Computed values

| crystal | space group | system | measured | method | remark | result |
|---|---|---|---|---|---|---|
| Li2BeSiTe4 | I-4, No. 82 | Al_Be, 1 of 4 replaced | - | r2SCAN | - | calculated maximum gap around the Fermi energy 1.658 eV; calculated occupied-unoccupied gap 0.000 eV |
| Sc2InAl3N6 | Pmm2, No. 25 | Zn_Al (site 3 of 3), 1 of 12 replaced | - | PBEsol | doubtful: the moment doesn't fit the electron count, so bands are partly filled on this k-mesh | calculated maximum gap around the Fermi energy 1.079 eV; calculated occupied-unoccupied gap 0.000 eV |
| ordered Ba0.5Sr0.5Cl2 | R-3m, No. 166 | O_Cl (10-fold site), 1 of 16 replaced | - | HSE06 | doubtful | calculated maximum gap around the Fermi energy 3.743 eV |
| AlBAs2 | P1, No. 1 | - | - | HSEsol | - | calculated maximum gap around the Fermi energy 1.224 eV; calculated occupied-unoccupied gap 1.224 eV |
| Zn2InPN4 | Pmn21, No. 31 | - | - | DSH | - | calculated maximum gap around the Fermi energy 3.305 eV; calculated occupied-unoccupied gap 3.305 eV |
| ordered Ga0.25Al0.75P | Pmm2, No. 25 | v_Ga (q = 0), in-plane biaxial strain of -0.75%, (100) orientation (pseudocubic {110}), 32-atom simulation cell | - | HSE06 | doubtful: the moment doesn't fit the electron count, so bands are partly filled on this k-mesh | calculated maximum gap around the Fermi energy 1.186 eV; calculated occupied-unoccupied gap 0.000 eV; total spin moment per cell 1.498 μB; max. atomic spin moment m_s 0.258 μB |
| YScTa2O8 | P2, No. 3 | H_i (q = 0), simulation box of 24 atoms | - | LDA | - | calculated maximum gap around the Fermi energy 3.452 eV; calculated occupied-unoccupied gap 0.066 eV |
| BaCrO4 | I41/a, No. 88 | - | BaCrO4 (Pnma): optical gap = 2.63 eV (at an unstated temperature) | optB88-vdW | - | calculated maximum gap around the Fermi energy 2.805 eV; calculated occupied-unoccupied gap 2.805 eV |
| BaP3 | C2/m, No. 12 | Sn_P (3-fold site), 1 of 24 replaced | - | DD-r2SCANH | - | calculated maximum gap around the Fermi energy 0.717 eV; calculated occupied-unoccupied gap 0.000 eV |
| Sn6SiO8 | F-43m, No. 216 | - | - | AK13 | - | calculated maximum gap around the Fermi energy 2.516 eV; calculated occupied-unoccupied gap 2.516 eV |
| AsO2 | - | freestanding sheet | - | HSE06 | - | calculated maximum gap around the Fermi energy 5.470 eV; calculated occupied-unoccupied gap 5.470 eV |
| KAgCO3 | Ibca, No. 73 | Si_C, 1 of 4 replaced | - | HSE06 | - | calculated maximum gap around the Fermi energy 3.594 eV; calculated occupied-unoccupied gap 3.594 eV |
| perovskite KVF3 | Pm-3m | Rb substituting for K, 1 in 8 | - | DD-RSH-CAM | not the ground state | calculated maximum gap around the Fermi energy 6.797 eV; calculated occupied-unoccupied gap 6.797 eV; total spin moment per cell 24 μB; max. atomic spin moment m_s 2.489 μB |
| InAl2P3 | R3, No. 146 | v_P (q = 0) (site 3 of 4), simulation box of 48 atoms | - | HSE06 | - | calculated maximum gap around the Fermi energy 1.479 eV; calculated occupied-unoccupied gap 0.000 eV; total spin moment per cell 1 μB; max. atomic spin moment m_s 0.072 μB |
| ordered Hf0.75Zr0.25O2 | C2/m, No. 12 | - | - | DD-r2SCANH | - | calculated maximum gap around the Fermi energy 6.393 eV; calculated occupied-unoccupied gap 6.393 eV |
| BaLaNO | Pmc21, No. 26 | v_N (q = 0), simulation box of 32 atoms | - | r2SCAN0 | doubtful | calculated maximum gap around the Fermi energy 1.082 eV |
| yavapaiite-type BaHfP2O8 | - | S_O (site 3 of 3), 1 of 32 replaced | - | r2SCANh | - | calculated maximum gap around the Fermi energy 5.592 eV; calculated occupied-unoccupied gap 5.592 eV |
| La2YScO6 | R3, No. 146 | Ti_La (site 2 of 2), 1 of 6 replaced | - | PBEsol+U | doubtful | calculated maximum gap around the Fermi energy 2.214 eV |
| HfV2WO10 | P4, No. 75 | Ti_V, 1 of 4 replaced | - | HSE06 | - | calculated maximum gap around the Fermi energy 1.998 eV; calculated occupied-unoccupied gap 0.182 eV; total spin moment per cell 1 μB; max. atomic spin moment m_s 0.338 μB |
| MgHg2Te3 | P3m1, No. 156 | - | - | B3LYP | - | calculated maximum gap around the Fermi energy 0.744 eV; calculated occupied-unoccupied gap 0.744 eV |
| CdSnO3 | Pnma | Tl substituting for Cd, 1 in 8 | undoped CdSnO3 (Pnma): band gap = 3.0 eV (powder) | PBEsol | - | calculated maximum gap around the Fermi energy 0.535 eV; calculated occupied-unoccupied gap 0.000 eV |
| HfTi2GeO8 | Pmm2, No. 25 | Bi_Ge, 1 of 4 replaced | - | r2SCAN+D3(BJ) | - | calculated maximum gap around the Fermi energy 1.077 eV; calculated occupied-unoccupied gap 0.302 eV |
| zinc-blende GaAs | F-43m, No. 216 | W_Ga, 1 of 16 replaced | undoped GaAs (F-43m): band gap = 1.43 eV (bulk) | MS1 | doubtful | calculated maximum gap around the Fermi energy 0.537 eV |
| ilmenite LiNbO3 | - | In_Nb, 1 of 8 replaced | undoped LiNbO3 (trigonal, R3c): band gap = 4.2 eV (single crystal) | r2SCAN+D3(BJ)-ATM | - | calculated maximum gap around the Fermi energy 3.592 eV; calculated occupied-unoccupied gap 0.647 eV |